We ran PET-MAD-S 1.6 (machine-learned potential) on La3HgN in Pm-3m (at 1 GPa) (remark: without LO-TO splitting) and found that its highest-frequency Γ mode without LO–TO splitting is 267 1/cm.
When ordered Zr₀.₅Ti₀.₅Si in Cmmm is calculated with PBEsol, the frequency of the lowest Γ-point optical mode (negative values denote imaginary frequencies) is 72.90 1/cm.
We ran r2SCAN on L12 Pd3Sn in Pm-3m (+1% uniaxial strain along [111]) (remark: without LO-TO splitting) and found that its highest-frequency Γ mode without LO–TO splitting is 199 1/cm.
We ran PBE on SiGe in P-6m2 and found that its bulk elastic modulus is 74 GPa.
We ran PBE on BCo₄Y in P6/mmm (spins ferromagnetic) and found that its average volume per atom is 12.4 A^3/atom. In the lab, BCo4Y (P6/mmm) shows a volume of 12.54 Å³/atom (diffraction).
We ran AM05 on HfMoN₂ in P6̄m2 (on the lattice of HfZrN2) (remark: doubtful) and found that its Fermi-surface average of v_F is 3.209 10⁵ m/s.
We ran r2SCAN on galena (PbS) in Fm-3m (+1.2% uniaxial strain along [001]) and found that its frequency of the lowest Γ-point optical mode (negative values denote imaginary frequencies) is 29.98 1/cm.
We ran PBEsol on F₆InScTl₂ in Fm3̄m (on the lattice of Tl2InGaF6) and found that its mean nearest-neighbour (NN) spacing is 2.269 angstrom and its mean Sc-site bond distance (CN = 6) is 1.993 angstrom.
When ordered In₀.₂₅Ga₀.₃₇₅Al₀.₃₇₅N in Pm (+2.25% shear strain between [001] and [010]) is calculated with HSE06@PBE, the calculated direct gap E_g,dir is 2.093 eV.
When Ti3GeO8 in P3m1 (-1% biaxial strain in the (11-20) plane) is calculated with GFN1-xTB (tight binding) (remark: doubtful: the cells may differ in a second way, such as a distortion that only some of them made, so their differences needn't come from the stated change), the average volume per atom is 20.4 A^3/atom.
We ran PBE+D3(BJ) on ordered Hf₀.₂Ti₀.₈Se₂ in P3̄m1 (-1.2% biaxial strain in the (0001) plane) and found that its DOS near E_F (about ±0.4 eV) is 0.303 states/eV per atom, its strain-induced change in total energy is 2.959 meV per atom and its mean in-plane stress (negative in compression) is -1.657 GPa.
When YN in P63/mmc (started as wurtzite) is calculated with WC (remark: doubtful: it includes the strain energy of another functional's geometry), the total energy with respect to the NaCl-type structure is 123.1 meV per atom.
When ordered Sr₀.₅Ba₀.₅RuO₃ in P4/mmm is calculated with LDA, the spin polarisation near the Fermi level is 7.66 %.
We ran PET-OMat-S (machine-learned potential) on AlIn3O6 in R3 (+1.6% biaxial strain in the (0001) plane) and found that its average volume per atom is 12.2 A^3/atom.
We ran r2SCAN on Ba2YTaO6 in Fm-3m (at 2.5 GPa) and found that its average volume per atom is 14.9 A^3/atom.
We ran TPSS on BrF₆Li in R3̄ (remark: doubtful) and found that its hole conductivity effective mass (directional harmonic mean) is 6.674 m₀.
When ordered In₀.₅Ga₀.₅AlSe₃ in R3 (-1.2% biaxial strain in the (0001) plane) is calculated with PBE, the average volume per atom is 22.4 A^3/atom.
We ran PBEsol on AsNbSe4 in Cmmm and found that its average volume per atom is 24.5 A^3/atom.
We ran PBE+D3(BJ) on ordered SnS₁.₅Se₀.₅ in Pmc2₁ (+1% uniaxial strain along [010]) and found that its average volume per atom is 23.6 A^3/atom.
We ran PET-MAD-S 1.6 (machine-learned potential) on NbO₅Ta in Pmc2₁ (+2.4% biaxial strain in the (010) plane) and found that its strain-induced change in total energy is 7.457 meV per atom and its mean in-plane stress (negative in compression) is 3.298 GPa.
We ran LDA on O₂Si in P1 (+2% biaxial strain in the (001) plane, other dimensions held) and found that its calculated direct gap E_g,dir is 6.526 eV. When unstrained O2Si (P42/mnm) is measured, the optical gap is 8.75 eV (single crystal, 290 K, optical absorption threshold).
When PbSiSn₂ in Pmm2 (+0.75% biaxial strain in the (001) plane) is calculated with PBE (remark: doubtful), the DOS near E_F (about ±0.2 eV) is 0.138 states/eV per atom.
When CdFe₂O₆Sr₃ in C2/m (-1.6% biaxial strain in the (100) plane) is calculated with PW91, the average volume per atom is 14.2 A^3/atom.
We ran PBEsol on AlC₂ScZn in P4̄m2 (at 3 GPa) and found that its calculated electronic band gap is 0.49 eV.
We ran LDA on ordered Ga₀.₅Al₀.₅Bi in P4̄m2 (-1% uniaxial strain along [001]) and found that its average volume per atom is 30.6 A^3/atom.
When B2 MgY in Pm3̄m (started as Pmma) is calculated with PBEsol, the E − E(CsCl-type) is 1.46 meV per atom, the Hill-averaged Poisson ratio is 0.279, the longitudinal wave speed c_L in a polycrystal is 4.543 km/s, the transverse acoustic velocity v_T in polycrystalline form is 2.514 km/s and the elastic-constant Debye temperature T_D is 279.5 K.
When Ca₃PbSe in Pm3̄m (at 1 GPa) is calculated with PET-OMAD-S (machine-learned potential), the average volume per atom is 31.2 A^3/atom.
We ran SevenNet-0 (machine-learned potential) on HfO₈SiZr₂ in Pmm2 and found that its E_form is -2.94 eV atom⁻¹.
When Nb₂ReZr in P2/m is calculated with PBEsol, the frequency of the lowest Γ-point optical mode (negative values denote imaginary frequencies) is 130.7 1/cm.
When AlInN₃Sc in P3m1 is calculated with MACE-MPA-0+D3(BJ) (machine-learned potential) (remark: without LO-TO splitting), the highest-frequency Γ mode without LO–TO splitting is 634 1/cm.
We ran HSE06@PBE on AlB₂P₃ in Cmcm and found that its calculated electronic band gap is 1.05 eV.
We ran PBEsol on antifluorite Mg₂Pb (+2% uniaxial strain along [110], other dimensions held) (remark: without LO-TO splitting) and found that its highest-frequency Γ mode without LO–TO splitting is 203 1/cm.